Formula  Symmetry  Case  Theory  Remark  Result  expt.
Cr15Sb  I41/amd, No. 141  well-separated dopants  r²SCAN  -  minimum Sb–Sb separation 5.106 Å  -
Y2PTe (11-20) surface  R-3m, No. 166  d_slab = 4.1 Å  GAM  doubtful: it includes the strain energy of another functional's geometry  specific surface energy 0.81 J/m2  -
chalcopyrite zinc tin arsenide  -  substitutional gold impurity at the zinc site, site fraction 1/8  r2SCAN+rVV10  -  theoretical E_gap (HOMO-LUMO) 0.000 eV  -
CoMgAs (010) surface  Pnma, No. 62  d_slab = 3.9 Å  r²SCAN  -  work function φ 3.88 eV  -
Cu2PtSc4Mg (10-10) surface  R-3m, No. 166  d_slab = 5.4 Å  HSE  doubtful: it includes the strain energy of another functional's geometry  specific surface energy 1.39 J/m2  -
double perovskite strontium aluminum tantalate  Fm-3m, No. 225  substitutional rhodium impurity at the tantalum site, site fraction 1/4  TASK  -  total spin magnetic moment of the cell 1.998 μB; maximum local spin moment 1.089 μB  -
Co6Nb4Ta3 (10-11) surface  R-3m, No. 166  d_slab = 8.4 Å  HISS  -  work function φ 4.17 eV  -
disilicon carbide (Si2C)  I41/amd, No. 141  (110) surface plane, d_slab = 5.7 Å  non-SCC DFTB (tight binding)  -  specific surface energy 1.91 J/m2  -
Cu2Pd5AgFe  Fmm2, No. 42  -  EAM (force field)  -  VRH shear modulus G 45.74 GPa; Hill Young's modulus EH 125.4 GPa; highest Γ-point phonon frequency of the simulation cell 214.7 cm-1; FePd6Cu2–FeAg6Cu2 mixing energy (Fmmm endmembers as reference) 21.83 meV atom⁻¹; Hill-averaged Poisson ratio 0.371; vL (polycrystal) 4.553 km s⁻¹  -
Ti2HfC2N  P3m1, No. 156  -  GGA-PBEsol  -  elastic stiffness c33 526.3 GPa; elastic stiffness c44 208.0 GPa; Hill-averaged Poisson ratio 0.197; vL (polycrystal) 8.049 km s⁻¹; aggregate shear-wave velocity VS 4.943 km s⁻¹; Debye temperature from elastic wave velocities 741.9 K  -
Ti2SiAsTe2  -  neutral missing silicon atom in a sheet, pure-element reservoirs, 24-atom supercell  GGA-PBEsol  doubtful  defect formation enthalpy ΔHf 0.79 eV  -
CdMgTe2 (010) surface  Cm, No. 8  d_slab = 11.4 Å  BLYP  -  electron affinity χ 3.14 eV  -
VMgO3  Cmcm, No. 63  substitutional manganese impurity at the magnesium site, site fraction 1/6  GGA-PBEsol  -  substitution energy E_sub 2.98 eV  -
dinickel germanide (Ni2Ge)  P63/mmc, No. 194  substitutional manganese impurity at the germanium site, x_Mn = 25%  GGA-PBEsol  -  a-axis lattice constant 3.980 Å; cell length c 4.973 Å; avg. dopant–NN distance (11 neighbors) 2.512 Å; relative variation of the volume per atom -0.407 %  -
Ga3AlIn4N2As6  Cm, No. 8  -  r²SCAN  -  E_form -0.32 eV atom⁻¹  -
Co5Nb4Sb5  I-4, No. 82  substitutional titanium impurity at the niobium site, site fraction 1/8  HSE  doubtful: the k-mesh, or the interpolation on it, may be too coarse  theoretical max. energy gap near EF 1.372 eV  -
Sb3AsS6  Pmc21  sheet, 1 layer  vdW-DF2  -  E_form -0.24 eV atom⁻¹  -
β-TaNO (110) surface  -  d_slab = 7.0 Å  r²SCAN  -  theoretical minimum direct energy gap 2.252 eV  bulk TaNO (P21/c): smallest direct gap = 2.67 eV (powder, optical)
zinc telluride (ZnTe)  P63mc, No. 186  (10-10) surface plane, d_slab = 11.1 Å  HSE06@PBE  -  theoretical band gap Eg 2.12 eV  bulk ZnTe (cubic, F-43m): band gap = 2.28 eV (300 K, direct)
PtSe2Br2  C2/m, No. 12  -  HLE17  -  theoretical minimum direct energy gap 0.881 eV  -
Mg2InY3Zn3  Amm2  -  OFR2  doubtful: it includes the strain energy of another functional's geometry  MgYZn–InYZn mixing energy (P-62m endmembers as reference) -25.05 meV atom⁻¹  -
Sn7Ru2La3  P2/m, No. 10  neutral missing lanthanum atom (next to 4 Ru and 10 Sn), 24-site supercell  r²SCAN  -  N(E) within ~0.4 eV of EF 0.551 states/eV per atom  -
Ga2Co (010) surface  Cmcm, No. 63  d_slab = 12.6 Å  MS-PBEl  -  N(E) within ~0.2 eV of EF 0.379 states/eV per atom  -
BiSbSe3  Pmn21  sheet, 3 layers  r2SCAN+D4  -  hole effective mass mh* harmonically averaged over directions 0.652 m_e  -
Pt2Zr2Mg  P4/mbm, No. 127  neutral platinum-on-zirconium antisite, pure-element reservoirs, 30-atom supercell  HSE  doubtful: it includes the strain energy of another functional's geometry  defect formation enthalpy ΔHf 1.15 eV  -
IrLaCa2 (010) surface  Pnma, No. 62  d_slab = 14.4 Å  HSE  -  N(E) within ~0.2 eV of EF 0.580 states/eV per atom  -
Y5Bi4Se  I4/m  neutral Y vacancy (next to 5 Bi and 1 Se), 30-atom cell  r²SCAN  -  mean radial displacement of the defect's first coordination shell (positive outward) -0.033 Å; maximum change in position of a host atom 0.148 Å  -
Y8InSn5  I-4  -  GGA-PBEsol  -  N(E) within ~0.4 eV of EF 0.608 states/eV per atom  -
AuAg3GeSb3  P4/mmm, No. 123  -  vdW-DF-C09  doubtful: it includes the strain energy of another functional's geometry  Au4GeSb3–Ag4GeSb3 mixing energy (Pm-3m endmembers as reference) 0.997 meV atom⁻¹  -
Al2Ag3Cu3Ni2  Pm, No. 6  -  EAM (force field)  -  bulk modulus B0 113 GPa  -
Ru2CaO6  P-31m, No. 162  -  MACE-MPA-0 (machine-learned potential)  without LO-TO splitting  maximum zone-center phonon frequency (no LO-TO splitting) 535 cm-1  -
Hf6CN5  C2/m, No. 12  -  GGA-PBEsol  -  min. internuclear distance 2.228 Å  -